Calculated properties

crystal & symmetry & case & expt. & theory & remark & result \\
\hline
VRhPd6 & P4/mmm & - & - & r2SCAN & - & c$_{33}$ 245.9 GPa; c$_{44}$ 106.5 GPa; max. Γ phonon freq. (computed cell) 244.5 1/cm; Poisson's ratio (Voigt–Reuss–Hill average) 0.325; longitudinal wave speed c$_L$ in a polycrystal 5.088 km/s; S-wave velocity of the polycrystalline material 2.591 km/s \\
Sc$_6$TeO$_4$ & C2/m, no. 12 & - & - & r2SCAN & - & cell volume per atom 14.6 Å³ per atom \\
Zr$_4$RuAu & P4/mmm, no. 123 & - & - & rMS-RPBEl & - & formation energy -0.46 eV per atom \\
PtTe & P6$_3$/mmc, no. 194 & - & volume = 19.93 Å³/atom (diffraction) & vdW-DF3-opt1 & - & cell volume per atom 21.9 Å³ per atom \\
Cr$_7$Sn & I4/mmm, no. 139 & - & - & r2SCAN & doubtful & computed bandgap energy 0.00 eV \\
SnGeSe$_2$ & P$\bar{1}$, no. 2 & - & - & r2SCAN & - & cell volume per atom 24.8 Å³ per atom \\
CH$_3$Cl$_3$Sn & Pnma, no. 62 & at 3 GPa & - & HSE06+D3 & - & longest H bond length in the first coordination shell 1.084 Å; volumetric strain -22.80 % \\
C$_{14}$H$_8$Se$_2$ & Pbca, no. 61 & at 2 GPa & C14H8Se2 (Pbca) at ambient pressure: volume = 11.95 Å³/atom (293 K, diffraction) & r2SCAN+rVV10 & - & cell volume per atom 10.0 Å³ per atom \\
Ir4CuNi3 & Amm2 & - & - & TM & doubtful: it includes the strain energy of another functional's geometry & ΔE relative to the Fmm2 configuration -1.134 meV atom⁻¹ \\
perovskite MgGeO3 & Pnma & - & - & SG4 & - & conduction-band effective mass 0.38 mₑ \\
GeSeTe & - & freestanding sheet, -0.5% biaxial strain in its plane & - & r2SCAN & - & lowest ω$_{opt}$(Γ) (< 0 if imaginary) 64.11 1/cm \\
Cs$_2$Sr$_2$PAs & P4mm, no. 99 & -2.25% biaxial strain in the (001) plane & - & HSE06 & - & computed smallest valence-to-conduction band gap at the same k-point 1.969 eV; elastic strain energy 5.025 meV atom⁻¹; mean in-plane stress (negative in compression) -0.832 GPa \\